Simulation summary

Task: estimate the PBE0 result for NaLiAu2F8 in C2/m (+3.6% biaxial strain in the (001) plane, other dimensions held).
Answer: lowest optical phonon at the zone centre (negative if imaginary) -110.8 cm⁻¹

Task: estimate the r2SCAN+D3(BJ) result for Na2PdH6 in Fm-3m, no. 225 (+2% uniaxial deformation along [001]) (remark: without LO-TO splitting).
Answer: highest zone-center phonon 2011 cm-1

Q: What does PET-OMAD-S (machine-learned potential) give for ZrMo2N in P4/nmm, no. 129 (remark: without LO-TO splitting)?
A: The highest zone-center phonon is 551 cm-1.

Task: estimate the PET-OMat-S (machine-learned potential) result for TaVSi2P2 in P4mm, no. 99 (lattice fixed to that of TaVSi2As2) (remark: without LO-TO splitting).
Answer: highest zone-center phonon 410 cm-1

Task: estimate the r2SCAN+D3(BJ) result for copper aluminum selenide (CuAlSe2) in P42/m, no. 84.
Answer: calculated band gap 2.56 eV
Experiment gives CuAlSe2 (phase not stated) a band gap of 2.65 eV (110 K, direct, A transition, phase-shift-difference spectroscopy).

Task: estimate the WC result for TaRh in Pmma, no. 51.
Answer: volume 15.6 Å³/atom

Task: estimate the r2SCAN meta-GGA result for Y2Cu2Te in P-6m2, no. 187.
Answer: bulk modulus 75 GPa

Q: What does HSE06 hybrid DFT give for Cd2Zn3S3Se2 in R3m?
A: The volume is 23.3 Å³/atom.

Q: What does DFT (PBEsol) give for In4PAs2Sb in P-42m, no. 111?
A: The lowest optical phonon at the zone centre (negative if imaginary) is 45.98 cm⁻¹, the mean lattice thermal conductivity at 300 K is 13.82 W/(m K), the lattice thermal conductivity across the c axis at 300 K is 13.47 W/(m K) and the mean lattice thermal conductivity at 300 K with a single isotope of each element is 13.85 W/(m K).

Q: What does HSE06 hybrid DFT give for LiO8 in Cm, no. 8 (at a pressure of 1.5 GPa) (remark: doubtful: it relaxed to a cell whose proportions differ from the given one's by over 8%)?
A: The calculated band gap is 0.00 eV.

Q: What does LDA (VWN)+SOC give for KMgBi in P4/nmm, no. 129 (at a pressure of 8 GPa)?
A: The calculated band gap is 0.41 eV.
Experiment gives KMgBi (P4/nmm) at ambient pressure a band gap of 0.02 eV (single crystal, 5.2 K, scanning tunnelling spectroscopy).

Task: estimate the PET-OMat-S (machine-learned potential) result for TiNbGeC in P-6m2, no. 187.
Answer: volume 14.0 Å³/atom

Q: What does r2SCAN meta-GGA give for CsRbLiInH6 in P3m1, no. 156 (remark: without LO-TO splitting)?
A: The highest zone-center phonon is 1374 cm-1.

Q: What does r2SCAN meta-GGA give for Cd2Ga2O5 in R3m (remark: without LO-TO splitting)?
A: The highest zone-center phonon is 595 cm-1.

Task: estimate the PET-OMat-S (machine-learned potential) result for HfTiCN in P2/m, no. 10 (remark: without LO-TO splitting).
Answer: highest zone-center phonon 683 cm-1

Q: What does EAM (force field) give for Ti3MoWAl in I4/mmm, no. 139 (remark: doubtful: it relaxed to a cell whose proportions differ from the given one's by over 8%; without LO-TO splitting)?
A: The highest zone-center phonon is 286 cm-1.

Task: estimate the DFT (PBEsol) result for NaLiIn2Te4 in I-4, no. 82 (remark: without LO-TO splitting).
Answer: highest zone-center phonon 276 cm-1

Task: estimate the rVV10 result for La2TeSeCl2 in Pmm2, no. 25 (remark: doubtful: the cell and its end members may not have kept one structure).
Answer: energy of mixing from LaSeCl and LaTeCl in the Pmmn structure 35.05 meV/atom

Q: What does HSE06 hybrid DFT give for Mg4AuTl in I422?
A: The volume is 22.5 Å³/atom.

Q: What does DFT-LDA give for SnSi6C in P3m1?
A: The formation energy is 0.41 eV/atom.

Q: What does PBEsol+SOC give for GdGa3O6 in R3 (-1.2% uniaxial strain along [0001])?
A: The largest spin moment on one atom is 6.737 μB and the largest orbital moment on one atom, in size is 0.018 μB.

Q: What does HISS+SOC give for MgCu2SiS3Se in Cm?
A: The electron effective mass is 0.28 m_e.

Q: What does r2SCAN meta-GGA give for Cu2In2SnSb in P-4m2?
A: The volume is 21.8 Å³/atom.

Task: estimate the rev-vdW-DF2 result for 1T-HfS2 in P-3m1 (+1% biaxial strain in the (0001) plane).
Answer: energy relative to the unstrained cell 2.121 meV/atom and mean in-plane stress, positive in tension 1.593 GPa

Task: estimate the rMS-RPBEl result for Sc4TiVPd6 in C2/m.
Answer: density of states within about 0.4 eV of the Fermi level 0.743 states/eV per atom, spin polarisation near the Fermi level 5.40 % and largest spin moment on one atom 2.438 μB

Q: What does r2SCAN meta-GGA give for indium monoantimonide (InSb) in P42/mnm, no. 136?
A: The volume is 37.2 Å³/atom.
When InSb (F-43m) is measured, the volume is 34.12 Å³/atom (diffraction).

Q: What does DFT-LDA give for MgZrIrIn in F-43m, no. 216 ((001)-plane biaxial strain: +1.5%)?
A: The energy relative to the unstrained cell is 2.588 meV/atom and the mean in-plane stress, positive in tension is 1.682 GPa.

Task: estimate the HSE06 hybrid DFT result for Cu2CdSiS2Te2 in C2, no. 5.
Answer: lattice constant a 12.36 Å, lattice constant b 5.823 Å, lattice constant c 5.809 Å, density 5.178 g/cm³, mean distance to the nearest neighbour 2.348 Å and β of the conventional cell 115.8 °

Task: estimate the DFT-LDA result for In3Ga2AsSb4 in R3m, no. 160.
Answer: lowest optical phonon at the zone centre (negative if imaginary) 26.76 cm⁻¹

Task: estimate the Stillinger-Weber (force field) result for Cd4Hg2Se2TeS3 in C2, no. 5.
Answer: volume 27.3 Å³/atom

Task: estimate the DFT-LDA result for HfNb3N4 in Pmm2, no. 25 (remark: doubtful: it includes the strain energy of another functional's geometry).
Answer: formation energy -1.68 eV/atom

Task: estimate the r2SCAN meta-GGA result for Bi2GaO4F in C2/m.
Answer: density 9.040 g/cm³, mean distance to the nearest neighbour 2.141 Å, lattice constant a 10.11 Å, lattice constant b 3.322 Å, lattice constant c 6.924 Å and β of the conventional cell 115.6 °